First-principles data

Within DFT (PBEsol), ordered In₀.₈Al₀.₂Sb (space group Imm2) (at p = 0.5 GPa) (remark: doubtful: the gap is so narrow that the bands may be crossed or inverted) is found to have a calculated direct gap Eg,dir of 0.031 eV.
HgCdPCl (space group Pmm2) (+1.2% (010) biaxial strain) was studied in HSE06@PBE, where its calculated direct gap Eg,dir equals 1.866 eV.
Ga7AlSb8 (space group Pmm2) (-2.4% biaxial strain in the (001) plane, other dimensions held) was studied in DFT-LDA, where its calculated direct gap Eg,dir equals 0.473 eV.
TiAl₂BaO₆ (space group R32) was studied in DFT (PBE), where its calculated direct gap Eg,dir equals 1.673 eV.
Within DFT (PBE), ZrHf₂GeO₈ (space group R3m) is found to have a calculated direct gap Eg,dir of 2.332 eV.
In experiments on SrHfO3 (Pnma), the band gap is 6.1 eV (film, spectroscopic ellipsometry). strontium hafnate (space group Imma) (+1.5% (001) biaxial strain) was studied in HSE06@PBE, where its calculated direct gap Eg,dir equals 5.836 eV.
Experiment gives SrTiO3 (cubic perovskite, Pm-3m) a smallest direct gap of 3.75 eV (Γ-Γ). strontium titanate (space group P3m1) was studied in DFT (PBE), where its calculated direct gap Eg,dir equals 2.058 eV.
Within DFT (PBE), SnZrO₄ (space group C2) is found to have a calculated direct gap Eg,dir of 2.794 eV.
In the lab, LiBr (Fm-3m) shows a band gap of 7.95 eV (NaCl structure). NaCl-type lithium bromide was studied in GW (G0W0 from LDA), where its calculated direct gap Eg,dir equals 7.221 eV.
Within DFT-LDA, Cs2CuAlCl6 (space group P-3m1) is found to have a calculated direct gap Eg,dir of 2.167 eV.
Within HSE06@PBE, InAl2N3 (space group I-4m2) (on the lattice of GaAl2N3) is found to have a calculated direct gap Eg,dir of 3.542 eV.
As measured, ZrO2 (P21/c) has a smallest direct gap of 5.3 eV (monoclinic, electron energy loss spectroscopy). baddeleyite (zirconia) was studied in r2SCAN+rVV10, where its calculated direct gap Eg,dir equals 4.205 eV.
Measurements on unstrained MgTe (β, wurtzite, P63mc) find a band gap of 3.49 eV (direct). wurtzite magnesium telluride (space group P6₃mc) (+2% (112̄0) biaxial strain) was studied in GW (G0W0 from PBE), where its calculated direct gap Eg,dir equals 3.502 eV.
InB₂N₃ (space group Cmcm) was studied in HSE06@PBE, where its calculated direct gap Eg,dir equals 2.039 eV.
Within MS2, a two-dimensional crystal of tungsten ditelluride is found to have a calculated direct gap Eg,dir of 1.236 eV.
ordered W₀.₇₅Mo₀.₂₅S₀.₂₅Se₁.₇₅ (space group P3m1) (+2% (0001) biaxial strain) was studied in GFN1-xTB (tight binding), where its calculated direct gap Eg,dir equals 1.270 eV.
In experiments on GaN (P63mc), the band gap is 3.4 eV (bulk). Within MS2, rock-salt gallium nitride is found to have a calculated direct gap Eg,dir of 2.638 eV.
Within HSE06 hybrid DFT, GaSc₅N₆ (space group P6̄m2) is found to have a calculated direct gap Eg,dir of 2.602 eV.
Within WC, Ti₂LaKO₆ (space group P4/mmm) is found to have a calculated direct gap Eg,dir of 2.076 eV.
A sheet of SnGeBi4Te8 was studied in revPBE, where its calculated direct gap Eg,dir equals 0.528 eV.
Within r2SCANh+D4, ordered AgGa₀.₅Al₀.₅S₂ (space group I4̄) (+2.4% biaxial strain in (001), no Poisson relaxation) is found to have a calculated direct gap Eg,dir of 2.502 eV.
A sheet of WMoTe4 was studied in GLLB-SC, where its calculated direct gap Eg,dir equals 1.513 eV.
Experiment gives GeS (Pnma) a smallest direct gap of 1.59 eV (single crystal, 295 K, photoreflectance). Within WC, germanium monosulfide (space group P6₃mc) is found to have a calculated direct gap Eg,dir of 1.508 eV.
Within HSE06+D3(BJ), ordered Ge₀.₂₅Si₀.₇₅O₂ (space group P3) is found to have a calculated direct gap Eg,dir of 6.674 eV.